| Crystal | Symmetry | Case | expt. | Theory | Result |
|---|---|---|---|---|---|
| SmScAs | P4/nmm | - | - | DFT-PBE | formation energy per atom -1.03 eV/atom |
| Na<sub>15</sub>Li<sub>2</sub>Te<sub>2</sub> | I4/mmm | NSP calculation | - | DFT-PBE | D<sub>calc</sub> 1.57 g cm⁻³; E<sub>coh</sub> 1.57 eV/atom; N(E<sub>F</sub>) 0.36 per eV per atom |
| zinc-blende cobalt mononitride | - | - | - | DFT (r2SCAN) | D<sub>calc</sub> 6.30 g cm⁻³; E<sub>coh</sub> 4.65 eV/atom; N(E<sub>F</sub>) 0.471 per eV per atom |
| BiPaO4 | I41/amd | - | - | hybrid DFT (HSE06) | computed electronic band gap 3.44 eV |
| Be<sub>8</sub>SiAs<sub>4</sub> | I4/m | - | - | DFT (r2SCAN) | formation energy per atom -0.05 eV/atom |
| Na4CuP2 | R-3m | - | - | DFT (r2SCAN) | computed electronic band gap 0.00 eV |
| GdFeF<sub>6</sub> | Fm-3m | - | - | DFT-PBE | formation energy per atom -3.10 eV/atom |
| elpasolite K<sub>2</sub>NaCrF<sub>6</sub> | - | - | volume 14.17 Å³/atom (293 K, diffraction) | r2SCAN+U | atomic volume 14.0 Å³/atom |